HSE06 predicts that Ni4HgSb (C2/m) has an elastic Debye temperature of 243.8 K.
PBEsol gives CaLa2NSn (P4/mmm) (remark: without LO-TO splitting) a highest zone-center phonon of 300 cm-1.
HSE06 predicts that defect stannite zinc gallium selenide has a theoretical band gap of 2.12 eV. Measurements on it find a band gap of 2.44 eV (defective stannite, single crystal, 0 K, temperature-dependent optical absorption).
TASK gives LiRb2Sb (F-43m) a theoretical smallest direct gap of 2.619 eV.
MS1 predicts that CsRbSe (F-43m) has an electron effective mass of 0.36 m_e.
LDA gives Cs2Na3LiP2 (Pm) a volume of 27.9 Å³/atom.
r²SCAN gives OII-hafnium oxide (uniaxial strain ∥ [010]: -1%) (remark: without LO-TO splitting) a highest zone-center phonon of 709 cm-1. Experiment gives unstrained HfO2 (P21/c) a highest zone-centre phonon of 773 cm⁻¹ (Raman scattering).
LDA predicts that ZrPd2Cu (I4/mmm) has a volume of 14.7 Å³/atom.
PBEsol gives Cd2Si2P3As (C2) a theoretical band gap of 1.17 eV.
PBEsol gives As2BaCa8P4 (P1) a mean distance from P to its 7 nearest neighbours of 3.008 Å.
PBEsol predicts that Cd3Hg2S4Te (Imm2) (-1.5% biaxial strain parallel to (100)) has a lowest optical phonon at the zone centre (negative if imaginary) of 16.53 cm⁻¹.
PBEsol gives AgCuTa (P4/nmm) a resistivity at 300 K of 16.4 μΩ cm.